Calculated properties

Within LAK, ScVN2 (R-3m) is found to have a N(E) within ~0.2 eV of EF of 0.454 states/eV per atom and a ⟨vF⟩ of 3.492 10⁵ m/s.

Within revTPSS, B2 cadmium monoxide is found to have a N(E) within ~0.2 eV of EF of 0.313 states/eV per atom, a ⟨vF⟩ of 1.532 10⁵ m/s and a total energy per atom referenced to the zinc-blende (B3) structure of 193.3 meV per atom.

Zr4SiSn (I422) was studied in r²SCAN, where its N(E) within ~0.2 eV of EF equals 0.428 states/eV per atom, its orientationally averaged unscreened plasma frequency equals 3.256 eV, its ωp (basal plane) equals 2.697 eV, its c-axis Drude plasma frequency equals 4.155 eV, its ρ0λ averaged over transport directions equals 22.32 10⁻¹⁶ Ω m² and its product of resistivity and electron mean free path in the ab plane equals 29.88 10⁻¹⁶ Ω m².

Within HSE, Ti2Mo (P4/mmm) is found to have a N(E) within ~0.2 eV of EF of 1.169 states/eV per atom.

ZnWN2 (P63mc) was studied in r2SCAN+SOC, where its N(E) within ~0.2 eV of EF equals 0.022 states/eV per atom.

Within HSE, Mg2Sc2Cu4B (I4/mmm) is found to have a N(E) within ~0.2 eV of EF of 0.414 states/eV per atom.

Within r²SCAN, Y2ZrZn (P4mm) (in the Sc2ZrZn lattice) is found to have a N(E) within ~0.2 eV of EF of 1.079 states/eV per atom, a ⟨vF⟩ of 2.650 10⁵ m/s, an orientationally averaged unscreened plasma frequency of 3.665 eV, an ωp (basal plane) of 3.909 eV, a c-axis Drude plasma frequency of 3.119 eV and a ρ0λ averaged over transport directions of 11.70 10⁻¹⁶ Ω m².

Within LDA, PtPdCu2 (Fm-3m) is found to have a N(E) within ~0.2 eV of EF of 1.239 states/eV per atom and a ⟨vF⟩ of 2.322 10⁵ m/s.

Cu2Si (Fm-3m) was studied in vdW-DF3-opt1, where its N(E) within ~0.2 eV of EF equals 0.364 states/eV per atom and its ⟨vF⟩ equals 10.72 10⁵ m/s.

Within BEEF-vdW, NbCrCo (Imma) is found to have a N(E) within ~0.2 eV of EF of 1.452 states/eV per atom.

Within HSE, In2Si (I4/mcm) (in the In2Al lattice) is found to have a N(E) within ~0.2 eV of EF of 0.509 states/eV per atom.

Sr2PtCu3 (R-3m) was studied in GGA-PBEsol, where its N(E) within ~0.2 eV of EF equals 0.513 states/eV per atom, its Hill shear modulus equals 22.46 GPa, its VRH-averaged elastic modulus E equals 61.50 GPa, its second-order elastic constant C11 equals 96.58 GPa, its second-order elastic constant C12 equals 67.29 GPa and its second-order elastic constant C13 equals 63.03 GPa.

BaAl3Si (I4mm) was studied in SCAN, where its N(E) within ~0.2 eV of EF equals 0.309 states/eV per atom.

CaZn3In (I4mm) (in the BaZn3In lattice) was studied in GGA-PBEsol, where its N(E) within ~0.2 eV of EF equals 0.463 states/eV per atom.

TiGaSi (Cmcm) (at 3 GPa) was studied in GGA-PBEsol, where its N(E) within ~0.2 eV of EF equals 0.500 states/eV per atom.

Within GGA-PBEsol, La2CuSi3 (P-6m2) (in the La2AgSi3 lattice) (remark: doubtful) is found to have a N(E) within ~0.2 eV of EF of 0.625 states/eV per atom.

Within vdW-DF3-opt2, TiMoSi3C5 (P3m1) ((0001) plane strained biaxially by +2%, remaining dimensions unchanged) is found to have a N(E) within ~0.2 eV of EF of 0.340 states/eV per atom, an E_strained − E_unstrained of 13.31 meV per atom and an average in-plane normal stress (+ tensile, − compressive) of 9.100 GPa.

LaPdGa2Si (Imm2) was studied in HSE, where its N(E) within ~0.2 eV of EF equals 0.193 states/eV per atom, its Hill shear modulus equals 50.87 GPa, its VRH-averaged elastic modulus E equals 130.7 GPa, its ν (Hill average) equals 0.285, its polycrystalline P-wave velocity equals 4.835 km/s and its S-wave velocity of the polycrystalline material equals 2.652 km/s.

MnIrCoPb (F-43m) (at 12 GPa) was studied in v2-sregTM, where its N(E) within ~0.2 eV of EF equals 0.290 states/eV per atom, its ⟨vF⟩ equals 6.204 10⁵ m/s, its spin polarisation of the electronic states near the Fermi level equals 70.83 % and its maximum local spin moment equals 3.454 μ_B.

Ru2CuAl3 (Cmmm) (under an applied pressure of 2.5 GPa) was studied in r2SCAN+SOC, where its N(E) within ~0.2 eV of EF equals 0.293 states/eV per atom.

Within LDA, Hf2AlO (P63/mmc) is found to have a N(E) within ~0.2 eV of EF of 0.538 states/eV per atom.

PtAuAgZn (P4mm) was studied in vdW-DF3-opt2, where its N(E) within ~0.2 eV of EF equals 0.268 states/eV per atom and its ⟨vF⟩ equals 10.14 10⁵ m/s.

RuNi2Ge3 (P4/mmm) was studied in AM05, where its N(E) within ~0.2 eV of EF equals 0.321 states/eV per atom.

fcc aluminium (+3.38% shear, axes [001] and [110]) was studied in TM, where its N(E) within ~0.2 eV of EF equals 0.375 states/eV per atom, its ⟨vF⟩ equals 14.49 10⁵ m/s, its orientationally averaged unscreened plasma frequency equals 12.16 eV, its ρ0λ averaged over transport directions equals 5.274 10⁻¹⁶ Ω m², its E_strained − E_unstrained equals 3.338 meV per atom and its shearing stress equals 2.300 GPa. When unstrained Al (Fm-3m) is measured, the plasma energy is 15 eV and the product of resistivity and mean free path is 7.6 10⁻¹⁶ Ω m² (single crystal, by Fuchs' model, residual resistivity against thickness).

Within BLYP, Ru2IrSi3 (P4/mmm) is found to have a N(E) within ~0.2 eV of EF of 0.516 states/eV per atom.

Within GGA-PBEsol, Y2N (P-3m1) is found to have a N(E) within ~0.2 eV of EF of 1.104 states/eV per atom, a ⟨vF⟩ of 2.610 10⁵ m/s, an orientationally averaged unscreened plasma frequency of 3.588 eV, an ωp (basal plane) of 3.972 eV, a c-axis Drude plasma frequency of 2.659 eV and a ρ0λ averaged over transport directions of 12.12 10⁻¹⁶ Ω m².

CrB4 (chromium tetraboride) (Immm) (biaxial ε∥ = +1.6%, (001) plane) was studied in LDA, where its N(E) within ~0.2 eV of EF equals 0.136 states/eV per atom.

TiBiS2 (P-6m2) (+1.8% shear, axes [11-20] and [0001]) was studied in HSE, where its N(E) within ~0.2 eV of EF equals 0.149 states/eV per atom, its spin polarisation of the electronic states near the Fermi level equals 9.49 %, its maximum local spin moment equals 0.701 μ_B, its E_strained − E_unstrained equals 0.188 meV per atom and its shearing stress equals 0.155 GPa.

Nb2WC2 (R3m) was studied in r²SCAN, where its N(E) within ~0.2 eV of EF equals 0.491 states/eV per atom, its orientationally averaged unscreened plasma frequency equals 6.005 eV, its ωp (basal plane) equals 5.602 eV, its c-axis Drude plasma frequency equals 6.740 eV, its ρ0λ averaged over transport directions equals 8.467 10⁻¹⁶ Ω m² and its product of resistivity and electron mean free path in the ab plane equals 9.318 10⁻¹⁶ Ω m².

Within LDA, HfPt7 (Fm-3m) is found to have a N(E) within ~0.2 eV of EF of 0.966 states/eV per atom.

Within GGA-PBEsol, Y2Ir2Zn (Immm) is found to have a N(E) within ~0.2 eV of EF of 0.500 states/eV per atom, a Hill shear modulus of 44.34 GPa, a VRH-averaged elastic modulus E of 119.7 GPa, an orientationally averaged unscreened plasma frequency of 3.911 eV, a ρ0λ averaged over transport directions of 16.27 10⁻¹⁶ Ω m² and a ν (Hill average) of 0.350.

Within HSE, LaTa2Ru3 (P4/mmm) is found to have a N(E) within ~0.2 eV of EF of 0.530 states/eV per atom.